Calculated properties

| Formula | Symmetry | Case | Functional | Remark | Result | expt. |
|---|---|---|---|---|---|---|
| LiO | P6̄m2, no. 187 | (112̄0)-oriented surface, 4.7 Å thick layer | HSE12 | - | computed band gap 3.9 eV | bulk LiO (P63/mmc): optical gap = 3.0 eV (powder, 295 K, UV/Vis diffuse reflectance) |
| Zr₆CO | R32, no. 155 | neutral N interstitial, 32-atom host supercell | PBEsol | - | density of states within about 0.4 eV of the Fermi level 0.814 states/eV per atom | - |
| Hf₂Pd₃Ag | P4mm, no. 99 | neutral Hf on the Pd site (next to 1 Ag, 5 Hf and 4 Pd), 24-atom host supercell | r²SCAN | - | mean outward shift of the defect site's first shell of neighbours 0.051 Å; largest shift of a host atom 0.271 Å | - |
| ScPt₂Zn₃ | P6/mmm, no. 191 | neutral Sc monovacancy, 36-atom host supercell | r²SCAN | - | density of states within about 0.4 eV of the Fermi level 0.448 states/eV per atom | - |
| NbWMo₂ | F4̄3m, no. 216 | (110)-oriented surface, 9.0 Å thick layer | HISS | doubtful | density of states within about 0.2 eV of the Fermi level 0.518 states/eV per atom | - |
| orthorhombic SrCuO₂ | - | (100)-oriented surface, 3.6 Å thick layer | MACE-MPA-0 (machine-learned potential) | - | surface energy 0.7 J/m² | - |
| Zr₄NiZn₃ | P4/mmm, no. 123 | (110)-oriented surface, 6.9 Å thick layer | HSE06 | doubtful: it includes the strain energy of another functional's geometry | surface energy 1.7 J/m² | - |
| ordered In₀.₄Ga₀.₆N | I4̄m2, no. 119 | neutral Ga self-interstitial, 50-atom host supercell | HSE06 | doubtful | computed widest gap near the Fermi level 0.837 eV | In0.4Ga0.6N (alloy, P63mc): band gap = 2.05 eV (film, optical transmission) |